DFT results

Within LAK, a neutral Os-on-Li antisite (6-fold site) in Li4OsH6 (R-3c) (44-atom cell) is found to have a theoretical largest energy gap near the Fermi level of 1.236 eV and a theoretical energy separation between the highest filled and lowest empty states of 0.000 eV.
Within CAM-B3LYP, a Cu-on-Mg substitution in MgLa$_{2}$SiO$_{6}$ (R-3, rhombohedral) (1/7 substitution) (remark: doubtful) is found to have a theoretical largest energy gap near the Fermi level of 6.407 eV.
A Ge-on-O substitution (next to 1 Zr) in Ruddlesden-Popper Ba$_{2}$ZrO$_{4}$ (I4/mmm, tetragonal) (1/20 substitution) was studied in r2SCAN meta-GGA, where its theoretical largest energy gap near the Fermi level equals 1.388 eV and its theoretical energy separation between the highest filled and lowest empty states equals 0.000 eV.
Within HSE06 hybrid DFT, the strontium aluminum arsenide SrAl$_{2}$As$_{2}$ (R-3m, rhombohedral) is found to have a theoretical largest energy gap near the Fermi level of 0.630 eV and a theoretical energy separation between the highest filled and lowest empty states of 0.630 eV.
Within DFT-LDA, In substituting for Al in AgAlO2 (Pna21) (1 in 8) is found to have a theoretical largest energy gap near the Fermi level of 0.465 eV and a theoretical energy separation between the highest filled and lowest empty states of 0.465 eV. As measured, undoped AgAlO2 (orthorhombic β, Pna21) has a band gap of 2.95 eV.
A Hg-on-Cu substitution in Cs$_{5}$CuO$_{2}$Te (P4/mmm, tetragonal) (1/4 substitution) was studied in PBE0, where its theoretical largest energy gap near the Fermi level equals 1.462 eV, its total spin moment m$_{s}$ of the cell equals 1 μ_B and its largest atomic spin magnetic moment equals 0.038 μ_B.
Within B3LYP, a Nb-on-vanadium substitution in calcium vanadium oxide CaV$_{2}$O$_{5}$ (Pmmn, orthorhombic) (dopant: Nb, 12.5%) (remark: not the ground state; doubtful: the moment doesn't fit the electron count, so bands are partly filled on this k-mesh) is found to have a theoretical largest energy gap near the Fermi level of 2.229 eV, a theoretical energy separation between the highest filled and lowest empty states of 0.000 eV, a total spin moment m$_{s}$ of the cell of 7.001 μ_B and a largest atomic spin magnetic moment of 1.101 μ_B.
the gallium aluminum arsenide Ga$_{3}$AlAs$_{4}$ (Pmm2, orthorhombic) was studied in HSE06@PBE, where its theoretical largest energy gap near the Fermi level equals 1.476 eV and its theoretical energy separation between the highest filled and lowest empty states equals 1.476 eV. When Ga0.75Al0.25As (alloy, F-43m) is measured, the band gap is 1.81 eV (film, 300 K, direct, reflectivity).
A Fe-on-Si substitution in monoclinic Cu$_{2}$SiS$_{3}$ (1/6 substitution) was studied in DFT-LDA, where its theoretical largest energy gap near the Fermi level equals 0.412 eV and its theoretical energy separation between the highest filled and lowest empty states equals 0.000 eV. When undoped Cu2SiS3 (Cc) is measured, the band gap is 2.56 eV (powder).
Cd$_{3}$HgS$_{3}$Te (Pmm2, orthorhombic) was studied in HSE06 hybrid DFT, where its theoretical largest energy gap near the Fermi level equals 0.927 eV and its theoretical energy separation between the highest filled and lowest empty states equals 0.927 eV.
Within DFT (PBEsol), SrCaU2O8 (P2/m) is found to have a theoretical largest energy gap near the Fermi level of 2.110 eV and a theoretical energy separation between the highest filled and lowest empty states of 2.110 eV.
CaP$_{2}$N$_{4}$ (Cc, monoclinic) was studied in HSE06 hybrid DFT, where its theoretical largest energy gap near the Fermi level equals 5.006 eV and its theoretical energy separation between the highest filled and lowest empty states equals 5.006 eV.
Within HSE06 hybrid DFT, a neutral P-on-Sb antisite in Ga8P5Sb3 (R3) (32-atom cell) is found to have a theoretical largest energy gap near the Fermi level of 0.235 eV and a theoretical energy separation between the highest filled and lowest empty states of 0.235 eV.
tetragonal SiS2 (I-42d) was studied in HSE06 hybrid DFT, where its theoretical largest energy gap near the Fermi level equals 4.297 eV and its theoretical energy separation between the highest filled and lowest empty states equals 4.297 eV.
Within r2SCAN+D3(BJ), BaH2TeO2F4 (Pmn21) is found to have a theoretical largest energy gap near the Fermi level of 5.555 eV and a theoretical energy separation between the highest filled and lowest empty states of 5.555 eV. In experiments on BaH2TeO2F4 (Pmn21), the optical gap is 5.9 eV.
A Cu-on-Zn substitution in β-ZnMoO$_{4}$ (1/4 substitution) was studied in HSE06 hybrid DFT (remark: doubtful), where its theoretical largest energy gap near the Fermi level equals 2.886 eV. As measured, ZnMoO4 (P2/c) has an optical gap of 3.17 eV (at an unstated temperature, by optical absorption, on a powder of microcrystals).